[PBEsol] NbV2B6 (space group R-3m): calculated band gap = 0.00 eV
[r²SCANh] delafossite silver indium oxide: calculated band gap = 1.50 eV; vs experimental value: band gap 2.1 eV (3-layer polytype, powder, diffuse reflectance)
[B3LYP] Cu2CdSiS2Se2 (space group P1): calculated band gap = 2.18 eV
[HSE06] BaZn2Sb2, (100) film, about 13 Å thick (on the ordered crystal's own axes): calculated band gap = 0.00 eV
[PBEsol] FeNi6 (space group Immm): calculated band gap = 0.00 eV
[HSE06] GaGe2Sb(1 1 0) (space group I-42d), film 6.3 angstroms in thickness: calculated band gap = 0.00 eV
[PBEsol+DMFT] YMnPdSi2(1 0 0) (space group I-4m2), film 6.0 angstroms in thickness: calculated band gap = 0.00 eV
[HSE06] HgAs2(11-20) (space group P-3m1), film 5.5 angstroms in thickness: calculated band gap = 0.00 eV
[r²SCAN] NbRh2Al3 (space group P4/mmm): calculated band gap = 0.00 eV
[HSE06] Ta4VMo, (110) film, thickness of about 9 Å, with substitution of the outermost V by Cr: calculated band gap = 0.00 eV
[HSE06] SrCo2Ga2 (space group P4/nmm): calculated band gap = 0.00 eV
[HSE06] CaPb4S5(0 0 1) (space group Immm), film 10.4 angstroms in thickness: calculated band gap = 1.23 eV
[r²SCAN] In4GaAs3N2 (space group C2/m): calculated band gap = 0.00 eV
[HSE06] Ti2TaNi(1 1 0) (space group P4/mmm), film 8.4 angstroms in thickness: calculated band gap = 0.00 eV
[HISS] HfTi2Al4(1 0 1) (space group I4/mmm), film 8.3 angstroms in thickness: calculated band gap = 0.00 eV
[LAK] KBiS2 (potassium bismuth disulfide) (space group P-3m1): calculated band gap = 1.90 eV; vs experimental value: KBiS2 (R-3m): band gap 1.55 eV (powder, diffuse reflectance)
[OFR2] Cr3Si-type triniobium aluminide: calculated band gap = 0.00 eV; vs experimental value: band gap 0 eV (a metal, no gap)
[HSE06] TiRhPtZn (space group I-4m2): calculated band gap = 0.00 eV
[PBEsol] Ni2Se3 (space group R-3c), (0001) surface, 5.2 Å film: calculated band gap = 0.00 eV
[r²SCAN] BaPtZn(11-20) (space group P63/mmc), film 8.8 angstroms in thickness: calculated band gap = 0.00 eV
[HSE06] ScRu2Ga2(1 0 0) (space group P4/mbm), film 14.1 angstroms in thickness: calculated band gap = 0.00 eV
[N12-SX] CuIrS2 (space group P21/m): calculated band gap = 2.05 eV
[HSE12s] Pt2PdB(1 0 0) (space group Cmcm), film 8.4 angstroms in thickness: calculated band gap = 0.00 eV
[LDA] Zr2TiAl(1 1 0) (space group Fm-3m), film 7.2 angstroms in thickness: calculated band gap = 0.00 eV
[HSE06] Ga2BP3(0 1 0) (space group Cm), film 10.9 angstroms in thickness: calculated band gap = 0.92 eV
[HSE06] Na2CdSTe(11-20) (space group P3m1), film 4.6 angstroms in thickness: calculated band gap = 2.81 eV
[HSE06] PtNi2CuAl4 (space group P4mm), (110) surface, 10.3 Å film: calculated band gap = 0.00 eV
[HSE12] CsIBr2 (cesium dibromoiodate(I)) (space group R-3m): calculated band gap = 3.38 eV
[HSE12s] scheelite-type caesium pertechnetate(0 0 1) (space group I41/a), film 13.9 angstroms in thickness: calculated band gap = 5.39 eV
[HSE06] Sc5AsTe5 (space group C2/m): calculated band gap = 0.00 eV
[HSE06] Li4Bi4Se3S (space group Cm): calculated band gap = 0.00 eV
[HISS] GeS (germanium(II) sulfide) (space group P63mc): calculated band gap = 0.50 eV; vs experimental value: GeS (phase not stated): band gap 1.65 eV (indirect, bulk)